Simulation summary

Ti (space group P6/mmm), +1% uniaxial strain along [11-20] / WC / density of states N(E) averaged over approximately EF ± 0.2 eV 0.996 states/eV per atom / average vF 2.163 10⁵ m/s
monoclinic CMo₂N₂Ta (space group No. 8), -0.8% biaxial strain in the (100) plane / PBEsol / length of lattice vector a 7.615 Å / b-axis length 2.875 Å / c 5.693 Å / mass density 11.26 g/cm³ / average nearest-neighbor distance 2.156 Å / smallest first-neighbour distance of carbon 2.163 Å
tetragonal SiS2 (space group I-42d), +1.6% biaxial strain in the (001) plane, other dimensions held / HSE06@PBE / calculated VBM–CBM gap 4.44 eV
monoclinic CsHO₄S (space group No. 14), -0.5% biaxial strain in the (100) plane / PBE / E(ε) − E(0) 0.170 meV per atom / half-trace of the in-plane stress tensor (compression negative) -0.087 GPa
tetragonal ordered W₀.₅Mo₀.₅O₃ (space group No. 103), -1.5% uniaxial strain along [001] / PBEsol / avg. transverse strain εT 0.246 %
rock-salt LaTe (space group No. 225) / PBEsol / bulk modulus B 63 GPa; vs measured: bulk modulus 60.6 GPa
trigonal C₂HfSiV₂ (space group No. 156), -3.6% biaxial strain in the (0001) plane / PBE / mean atomic volume 11.7 Å3/atom
trigonal Se (space group No. 152), at 1.5 GPa / LDA / mean atomic volume 22.8 Å3/atom; vs measured: Se (P3121) at ambient pressure: volume 26.10 Å³/atom (diffraction)
TaNb3As2P2 (space group Cm) / PET-OMAD-S (machine-learned potential) / formation energy per atom -0.90 eV atom⁻¹
monoclinic ordered Mg₀.₅Zn₀.₅O (space group No. 8), -1% biaxial strain in the (010) plane / PBEsol (remark: doubtful) / harmonic mean of the directional hole effective masses 0.907 m₀
cubic F₃In (space group No. 221) / PBE / length of lattice vector a 4.193 Å / mass density 3.870 g/cm³ / average nearest-neighbor distance 2.097 Å / smallest first-neighbour distance of indium 2.097 Å / maximum first-shell In–neighbour separation r_max 2.097 Å; vs measured: F3In (hexagonal, R-3c): density 4.39 g/cm³ (298 K)
V2ZrSnH2 (space group Pmm2) / LDA (remark: doubtful: it includes the strain energy of another functional's geometry) / formation energy per atom -0.22 eV atom⁻¹
WC-type NbN (space group P-6m2), -2.4% biaxial strain in the (0001) plane, other dimensions held / r²SCAN / density of states N(E) averaged over approximately EF ± 0.2 eV 0.080 states/eV per atom / E(ε) − E(0) 33.82 meV per atom / half-trace of the in-plane stress tensor (compression negative) -21.93 GPa
ZnGeN2 (space group R-3m) / PET-OMAD-S+D3(BJ) (machine-learned potential) (remark: without LO-TO splitting) / highest Γ-point phonon frequency 636 cm-1; vs measured: ZnGeN2 (Pna21): highest zone-centre phonon 785.9 cm⁻¹ (single crystal, polarized micro-Raman)
monoclinic GeN₂OSi (space group No. 4), +2% biaxial strain in the (100) plane / PBEsol / maximum first-shell N–neighbour separation r_max 1.842 Å / out-of-plane strain normal to (100) -1.113 %
monoclinic ordered W₀.₅Mo₀.₅S₀.₂₅Se₁.₇₅ (space group No. 8), +1.5% biaxial strain in the (100) plane, other dimensions held / PBE+D3(BJ) / harmonic mean of the directional hole effective masses 0.810 m₀ / E(ε) − E(0) 6.334 meV per atom / half-trace of the in-plane stress tensor (compression negative) 3.368 GPa
trigonal ordered W₀.₅Mo₀.₅S₁.₇₅Se₀.₂₅ (space group No. 156), -1.5% biaxial strain in the (0001) plane / PBE / calculated Eg (direct) 1.756 eV
trigonal InN₃ScY (space group No. 156) / PBE0 / calculated VBM–CBM gap 2.97 eV
γ′-Fe4N (space group Pm-3m), spins alternating (111) planes / PBE / density of states N(E) averaged over approximately EF ± 0.4 eV 1.262 states/eV per atom / maximum local spin moment 2.623 Bohr magnetons / total energy with respect to the ferromagnetically initialised solution 165.3 meV per Fe atom; vs measured: Fe4N (Pm-3m): ordered moment 3 μB (for Fe, corner site)
tetragonal Ba₂GaO₆Sb (space group No. 123) / MACE-MPA-0 (machine-learned potential) / elastic constant C44 86.54 GPa / Poisson's ratio (Voigt–Reuss–Hill average) 0.239 / speed of sound (longitudinal, polycrystalline) 5.779 km/s / polycrystalline transverse sound velocity 3.386 km/s / Debye temperature derived from elastic moduli 465.1 K
Li6PBi (space group P-6m2), -1.5% biaxial strain in the (0001) plane / PET-OMAD-S (machine-learned potential) / E(ε) − E(0) 2.369 meV per atom / half-trace of the in-plane stress tensor (compression negative) -1.491 GPa
trigonal Ge₂InS₅Sb (space group No. 156) / r²SCAN+rVV10+SOC / formation energy per atom -0.41 eV atom⁻¹
Cd2Zn2Se2TeS (space group P31m) / Stillinger-Weber (force field) / bulk modulus B 65 GPa
rhombohedral ordered Al₀.₅In₀.₅P₀.₅As₀.₅ (space group No. 160), +0.8% biaxial strain in the (11-20) plane / PBE / harmonic mean of the directional hole effective masses 0.165 m₀ / E(ε) − E(0) 1.268 meV per atom / half-trace of the in-plane stress tensor (compression negative) 1.028 GPa